Formula & Symmetry & Case & Functional & Remark & Atomic volume [A^3/atom] & measured \\
\hline
SrCaO2 & R-3m & -2.4% uniaxial strain along [0001] & GGA-PBE & - & 15.6 & - \\
WGeSi & I4mm, no. 107 & - & PET-MAD-S 1.6 (machine-learned potential) & - & 14.2 & - \\
cubic CaVO3 & - & under 2.5 GPa & GGA-PBEsol & - & 10.4 & - \\
TaNb3C2N2 & Cm, no. 8 & under uniaxial strain of +1% in the [010] direction & PET-OMat-S (machine-learned potential) & - & 13.1 & - \\
IrNi2Cu2 & I4/mmm, no. 139 & - & GGA-PBEsol & - & 11.6 & - \\
Ru2RhPt & P3m1, no. 156 & - & MACE-MPA-0 (machine-learned potential) & - & 14.3 & - \\
ZrVMoSi6 & P2, no. 3 & +1.6% biaxial strain parallel to (001) & GGA-PBEsol & - & 14.3 & - \\
Ca3In2As4 & Pnnm, no. 58 & +3% biaxial strain parallel to (010) & MACE-MPA-0 (machine-learned potential) & - & 27.7 & - \\
Co3NiSi8 & Cmmm, no. 65 & +0.8% biaxial strain parallel to (001) & GFN1-xTB (tight binding) & - & 14.0 & - \\
GaP & P63/mmc, no. 194 & - & LDA & - & 16.3 & GaP (F-43m): volume = 20.24 Å³/atom (diffraction) \\
LaCrTeO6 & P-31c & +0.75% uniaxial strain along [11-20] & MACE-MPA-0 (machine-learned potential) & - & 13.7 & - \\
low quartz (SiO2) & - & - & r²SCAN & doubtful & 12.7 & volume = 12.58 Å³/atom (diffraction) \\
Al3PAs2 & Imm2, no. 44 & under uniaxial strain of +2% in the [010] direction & GGA-PBEsol & - & 22.2 & - \\
TaVO4 & Cmmm, no. 65 & -0.8% biaxial strain parallel to (001) & GGA-PBE & - & 11.2 & - \\
YSc2AlN4 & R-3m, no. 166 & - & r²SCAN & - & 11.4 & - \\
In8Se7S & Pm & - & r2SCAN+D3(BJ) & - & 29.2 & - \\